When Ag5 Cs1 Te3 (P42/mnm) is measured, a = 14.672, c = 4.601 Å (diffraction). At the revTPSS level, Ag5 Cs1 Te3 (space group P42/mnm, No. 136) shows an a of 14.582 angstrom and a c-axis length of 4.491 angstrom.